Within HSE06, Cu$_3$NiAl$_8$ in Pm$\bar{3}$m is found to have a cell volume per atom of 15.7 Å3/atom.
Mn2YGe2 in I4/mmm was studied in HSE06, where its density of states within about 0.4 eV of the Fermi energy equals 0.246 states/eV per atom, its degree of spin polarisation around E$_F$ equals -26.30 % and its maximum spin magnetic moment on a single atom equals 4.164 Bohr magnetons. In experiments on it, the ordered moment is 2.23 μB (for Mn, 2 K, neutron powder diffraction).